r2SCAN gives triclinic CCs6P5Pt3 (space group P1, #1) (far pair) a unit-cell parameter a of 9.254 angstrom, a b of 10.28 angstrom, a lattice parameter c of 10.29 angstrom and a closest separation of the C atom pair of 5.135 angstrom.
r2SCAN gives orthorhombic ClO3PbV (space group Pnma, #62) a unit-cell parameter a of 10.20 angstrom, a b of 5.273 angstrom and a lattice parameter c of 7.189 angstrom. Experiment gives ClO3PbV (Pnma) a = 10.058, b = 5.289, c = 7.187 Å (single crystal, 298 K, single-crystal X-ray diffraction, on the paper's own axes).
HSE06 gives Mo substituting for Sc (site 3 of 3) in Sc5O2 (space group P-1) (1 in 20) a substitutional energy of 1.46 eV.
r2SCAN gives the (100) surface of K2PdS2 (space group Pbam) (13.6 Å film) a surface energy σ of 0.58 J m⁻².
HSE06 gives a neutral Se-on-B antisite in BPSe4 (space group I-4) (30-atom cell) (remark: doubtful) a calculated largest energy gap near the Fermi level of 0.680 eV, a total spin moment per cell of 1 μ_B and a maximum spin magnetic moment on a single atom of 0.251 μ_B.
HISS gives a thin film exposing the (100) face of IrNi4 intermetallic (about 8 Å thick ({310} on the underlying cubic axes), with Fe for the outermost Ni) a magnetic moment per atom of 1.25 μB per atom.
LDA predicts that the (11-20) facet of rhombohedral indium telluride (In3Te) (space group R-3m, #166) (4.1 Å film) has a workfunction of 4.32 eV.
PBEsol+U predicts that N at the O position (site 3 of 4) in rhombohedral lithium chromium oxide (Li2CrO4) (space group R-3, #148) (1 in 24) has a total spin moment per cell of 0.999 μ_B and a maximum spin magnetic moment on a single atom of 0.506 μ_B.
r2SCAN gives Ti at the Bi position in rhombohedral cesium lithium bismuth bromide (CsLi2BiBr6) (space group R-3, #148) (1 in 4) a total spin moment per cell of 1 μ_B and a maximum spin magnetic moment on a single atom of 0.939 μ_B.
LDA gives the (101) facet of tetragonal TaPt intermetallic (space group P4/mmm, #123) (4.6 Å film) a workfunction of 5.06 eV.
r2SCAN gives Ga substituting for Zn (site 2 of 2) in MgCdZnO3 (space group P2/m) (12.5% Ga) a unit-cell parameter a of 5.459 angstrom, a b of 3.128 angstrom, a lattice parameter c of 7.668 angstrom, a mean dopant-site bond length (CN = 6) of 2.025 angstrom and a volumetric strain based on volume per atom of 0.553 %.
r2SCAN gives Pt at the Mg position in cubic magnesium oxide (MgO2) (space group Pa-3, #205) (6.25% Pt) (remark: doubtful: the cell's symmetry or starting geometry may have kept it from a lower structure) a total spin moment per cell of 2 μ_B and a maximum spin magnetic moment on a single atom of 1.270 μ_B.
HSE06 predicts that orthorhombic MnFe3Co2 intermetallic (space group Cmmm, #65) has a magnetic moment per atom of 2.56 μB per atom.
HSE06 gives tetragonal hafnium molybdenum nitride (HfMoN) (space group P4/nmm, #129) a density of states within about 0.2 eV of the Fermi energy of 0.278 states/eV per atom.
LAK predicts that hexagonal PdPtAg7 intermetallic (space group P-6, #174) (remark: doubtful: it includes the strain energy of another functional's geometry) has an E_mix (ref. Pd2Ag7 and Pt2Ag7, both P-62m) of -0.549 meV per atom.
MACE-MPA-0 (machine-learned potential) predicts that tetragonal cesium potassium vanadium nitride (CsK3V4N8) (space group P-4m2, #115) has a mean atomic volume of 17.9 Å3/atom.
LDA gives Mg2Rh3In (space group P4/mmm) a density of states within about 0.4 eV of the Fermi energy of 0.518 states/eV per atom.
r2SCAN predicts that a neutral Ru-on-Al antisite defect in rhombohedral TiNb2Ru4Al intermetallic (space group R-3m, #166) (32-atom cell, from the pure elements) has a formation energy of 2.73 eV.
optB88-vdW gives the (101) facet of tetragonal niobium gallium germanide (Nb4GaGe) (space group P4/mcc, #124) (6.0 Å film) a workfunction of 4.16 eV.
r2SCAN gives hexagonal hafnium nickel silicide (Hf6NiSi2) (space group P-62m, #189) a unit-cell parameter a of 7.456 angstrom and a lattice parameter c of 3.464 angstrom.
HSE06 gives a neutral Ba vacancy in BaPt2As2 (space group I4/mmm) (25-atom cell) a density of states within about 0.4 eV of the Fermi energy of 0.316 states/eV per atom.
OFR2 predicts that Co2Sn3 (space group P63/mmc) has a density of states within about 0.2 eV of the Fermi energy of 0.725 states/eV per atom.
PBEsol+D3 predicts that tetragonal cesium lithium cadmium telluride (CsLiCdTe2) (space group I-4m2, #119) has an elastic modulus C33 of 37.51 GPa, an elastic modulus C44 of 15.32 GPa, a Poisson's ratio from the Hill-averaged bulk and shear moduli of 0.244, an isotropic aggregate VP of 2.855 km s⁻¹, a transverse elastic wave velocity in the polycrystal of 1.661 km s⁻¹ and a θD^el of 173.1 K.
MACE-MPA-0 (machine-learned potential) predicts that tetragonal Fe6Co intermetallic (space group I4/mmm, #139) has a formation energy from the elements of -0.02 eV atom⁻¹.
vdW-DF-cx predicts that a neutral vacant Mo site (next to 6 Nb and 2 Ta) in orthorhombic TaNb3Mo4 intermetallic (space group Pmmm, #47) (32-atom cell) has a density of states within about 0.4 eV of the Fermi energy of 0.798 states/eV per atom.
revTPSS gives Hg at the Ag position in cubic rubidium silver iron fluoride (Rb2AgFeF6) (space group Fm-3m, #225) (1 in 4) (remark: not the ground state; doubtful: it includes the strain energy of another functional's geometry) a substitutional energy of 0.54 eV.
r²SCAN0 gives Se at the O position (site 4 of 4) in orthorhombic strontium lead hafnium oxide (SrPbHf2O6) (space group Amm2, #38) (1 in 18) a calculated largest energy gap near the Fermi level of 5.053 eV and a calculated ε(lowest unoccupied) − ε(highest occupied) of 5.053 eV.
r2SCAN gives Ba4CaF10 (space group I4/m) a formation energy from the elements of -4.17 eV atom⁻¹.
r2SCAN gives a neutral vacant Al site (site 4 of 6) in triclinic Al6Ga4P5Sb5 (space group P1, #1) (40-atom cell) a mean outward relaxation of the nearest neighbours around the defect of -0.236 angstrom and a maximum atomic displacement in the host lattice of 0.478 angstrom.
r2SCAN predicts that a neutral vacant Mo site in rhombohedral barium molybdenum telluride (BaMo6Te8) (space group R-3, #148) (30-atom cell, from the pure elements) has a formation energy of 2.04 eV.
HSE06 predicts that YCuSi (space group P-6m2) has a density of states within about 0.2 eV of the Fermi energy of 0.429 states/eV per atom and a mean magnitude of the group velocity on the Fermi surface of 5.254 10⁵ m/s.
PBEsol gives tetragonal MgScZr2 intermetallic (space group P4mm, #99) a mean atomic volume of 22.4 Å3/atom.